* RbC2N2Br (space group C2/m), on the lattice of KC2N2Br: M08-HX calculated minimum direct band gap 8.404 eV
* chalcopyrite AgGaSe2: r2SCAN+D3(BJ) (remark: doubtful) direction-averaged optical dielectric constant 7.735, directionally averaged long-wavelength refractive index 2.781; vs experiment: electronic permittivity 6.8 (298 K), refractive index 2.57 (chalcopyrite)
* Mg2Zn4SeTe5 (space group P3m1, No. 156): PBEsol+D3(BJ)+U m_h* (harmonic average over directions) 0.286 m₀
* tetragonal BaMoO4, biaxially strained by +0.75% in the (001) plane: vdW-DF3-opt1 volume 16.5 Å3/atom; vs experiment: unstrained BaMoO4 (I41/a): volume 16.67 Å³/atom (298 K, diffraction)